MgGeN2 [R-3m], +2% biaxial strain in the (0001) plane | vdW-DF-C09 | computed VBM–CBM gap 1.8 eV; vs measured: MgGeN2 (Pna21): band gap = 4.28 eV (film, optical transmittance)
SiGa [I-4m2] | WC | computed VBM–CBM gap 0.0 eV
NiBr2 [R-3m, no. 166] | rev-vdW-DF2 | computed VBM–CBM gap 0.6 eV; vs measured: band gap = 3.5 eV (single crystal, 100 K, photoconductivity)
Hf3P2S3 [P-62m, no. 189], biaxial ε_∥ = -1.5%, (0001) plane | PBE | computed VBM–CBM gap 0.0 eV
ordered Hf0.75Ti0.25O2 [Pmm2, no. 25] | HSE06+D3(BJ) | computed VBM–CBM gap 4.2 eV
SiO2 [C2/c, no. 15], biaxial ε_∥ = +1.6%, (010) plane | PBE | computed VBM–CBM gap 5.4 eV; vs measured: unstrained SiO2 (amorphous, fused silica): band gap = 9.0 eV (298 K)
ordered Hf0.25Zr0.75O2 [Pmm2, no. 25], -2.4% [010] uniaxial strain, lateral dimensions fixed | HSE06@PBE | computed VBM–CBM gap 6.2 eV
HfSiO4 [Cmmm, no. 65] | GW (G₀W₀@LDA) | computed VBM–CBM gap 4.0 eV; vs measured: HfSiO4 (amorphous): band gap = 6.0 eV
Li2TiWO6 [Pmm2] | PBE | computed VBM–CBM gap 1.3 eV
ReZnS4 [P2/m, no. 10], constrained to the CrReS4 lattice | PBEsol | computed VBM–CBM gap 0.0 eV
ordered W0.5Mo0.5SeTe [P3m1, no. 156], biaxial ε_∥ = +1.5%, (0001) plane | rev-vdW-DF2 | computed VBM–CBM gap 0.5 eV
HfBa4O6 [R-3c, no. 167], biaxial ε_∥ = +1%, (0001) plane | PBE0@PBE | computed VBM–CBM gap 5.3 eV
Co3TaNb2 [Cm, no. 8] | LDA | computed VBM–CBM gap 0.0 eV
Ta2SiS [Amm2, no. 38] | PBEsol | computed VBM–CBM gap 0.0 eV
ordered Sn0.375Ge0.375Si0.25 [Pmm2, no. 25], uniaxial [010] strain of +2% | PBE0 | computed VBM–CBM gap 0.0 eV
WSeTe [P-6m2, no. 187], biaxial ε_∥ = +0.75%, (0001) plane | r2SCAN+D3(BJ) | computed VBM–CBM gap 0.5 eV